First-principles data

LuGa4AlP6 (P3m1) by r²SCAN => formation enthalpy -0.6 eV/atom
ferroelectric orthorhombic hafnium(IV) oxide, +2% biaxial strain in the (100) plane by r²SCAN => computed min. direct gap 5.014 eV; vs observed: unstrained HfO2 (monoclinic, P21/c): smallest direct gap 5.61 eV (powder, 300 K, diffuse reflectance)
ScBr$_2$Cl (P1, No. 1) by r2SCAN+D3(BJ) => formation enthalpy -2.3 eV/atom
NaScO$_2$ (R$\bar{3}$m, No. 166), at 12 GPa by HSE => DOS within ~0.2 eV of E$_F$ 0.455 states/eV per atom, average Fermi velocity 2.089 10⁵ m/s
BaMgS2O8 (R-3) by r2SCAN+D4 => mean atomic volume 13 Å³ per atom
Hf2PtSi2 (Immm) by HSE => Debye temperature from elastic constants 384.7 K
Ni$_3$In$_2$Sn (R32, No. 155) by SevenNet-l3i5 (machine-learned potential) => formation enthalpy -0.1 eV/atom
ZrTi$_2$AlB (P4/mmm, No. 123) by PET-MAD-S 1.6 (machine-learned potential) (remark: without LO-TO splitting) => highest optical phonon frequency at Γ 628 cm⁻¹
AgBS$_2$ (I$\bar{4}$2d, No. 122) by DFT-LDA => computed bandgap 1.7 eV
silver fluoborate (Cmcm, No. 63) by GGA-PBEsol (remark: doubtful) => direction-averaged hole mass m$_h$ (harmonic mean) 4.479 m₀
TaTi2Ru (P4/mmm), on the lattice of ZrTi2Ru by GGA-PBEsol => basal-plane resistivity due to electron-phonon scattering at 300 K 26.60 μΩ-cm, e-ph resistivity at 300 K (I ∥ c) 55.42 μΩ-cm, e-ph coupling constant 0.621, electron mean free path (EMFP) at 300 K 3.686 nm
KRbI$_2$BrCl (P1, No. 1) by MGGAC (remark: doubtful) => direction-averaged hole mass m$_h$ (harmonic mean) 2.361 m₀
Dy2CN2O2 (P-3m1) by MS0 => net spin moment 1.4 μB per atom
TiNbMoZn (P4mm, No. 99), -3% uniaxial strain along [001], other dimensions held by N12 => DOS within ~0.2 eV of E$_F$ 0.807 states/eV per atom, average Fermi velocity 2.959 10⁵ m/s, strain energy E$_s$ 11.28 meV atom⁻¹, uniaxial stress (tension positive) -7.062 GPa
SrIrPdGa2 (I-4m2) by r²SCAN => basal-plane resistivity due to electron-phonon scattering at 300 K 29.21 μΩ-cm, e-ph resistivity at 300 K (I ∥ c) 15.44 μΩ-cm, e-ph coupling constant 0.327, electron mean free path (EMFP) at 300 K 7.568 nm
magnesium boronitride (P4/mmm, No. 123), +2.4% uniaxial strain along [110], other dimensions held by GGA-PBEsol => strain energy E$_s$ 3.392 meV atom⁻¹, uniaxial stress (tension positive) 4.252 GPa
double perovskite Ba$_2$ScNbO$_6$ by GGA-PBEsol (remark: doubtful: two programs disagree under PBEsol) => static relative permittivity 53; vs observed: Ba2ScNbO6 (phase not stated): static permittivity 35.7 (ceramic, microwave)
AlBN$_2$ (R3m, No. 160), +1% biaxial strain in the (0001) plane by HSE06+BSE => n(589 nm) with excitonic effects 2.285
ScAlSi (Cmcm, No. 63) by WC => computed bandgap 0.0 eV
BaAl$_2$Se$_4$ (I422, No. 97) by GGA-PBEsol => direction-averaged hole mass m$_h$ (harmonic mean) 0.567 m₀, G$_H$ 18.78 GPa, E$_{Hill}$ 47.08 GPa, elastic stiffness constant C$_{11}$ 49.23 GPa, elastic stiffness constant C$_{12}$ 18.35 GPa
Zn6Se5O (Pm) by r²SCAN => formation enthalpy -0.9 eV/atom
Na$_2$TiCrTe$_4$ (P2/m, No. 10) by r2SCAN+rVV10 => formation enthalpy -0.9 eV/atom
Mg$_3$ZnO$_4$ (P3m1, No. 156), -1% uniaxial strain along [0001] by PET-MAD-S 1.6 (machine-learned potential) => mean atomic volume 12 Å³ per atom
CaB2S4 (Cccm) by HSE => electron effective mass 0.60 m₀
MgCd$_2$SSe$_2$ (P3m1, No. 156) by r²SCAN (remark: without LO-TO splitting) => highest optical phonon frequency at Γ 280 cm⁻¹
KAgC$_2$ (P4/mmm, No. 123) by GGA-PBEsol (remark: doubtful: it relaxed to a cell whose proportions differ from the given one's by over 8%) => mean atomic volume 23 Å³ per atom
BP (P-6m2), -1% uniaxial strain along [1-100] by rVV10 (remark: without LO-TO splitting) => highest optical phonon frequency at Γ 974 cm⁻¹; vs observed: unstrained BP (zinc blende, F-43m): highest zone-centre phonon 794 cm⁻¹ (300 K, Raman scattering)
SrEuCu$_2$As$_2$ (P$\bar{3}$m1, No. 164), on the lattice of SrCaCu2As2 by HSE => maximum spin magnetic moment on a single atom 6.960 μB
Rb$_2$PoCl$_6$ (I4/m, No. 87) by SG4 => formation enthalpy -1.3 eV/atom
Na$_4$H$_2$O$_2$BrCl (Pm, No. 6) by OFR2 => electron effective mass 0.39 m₀
MoW$_3$O$_{12}$ (Pm, No. 6) by r²SCAN (remark: doubtful) => electron effective mass 0.41 m₀
Cu$_4$Si (I4/m, No. 87), +0.75% uniaxial strain along [001] by r2SCAN+rVV10 => mean atomic volume 11 Å³ per atom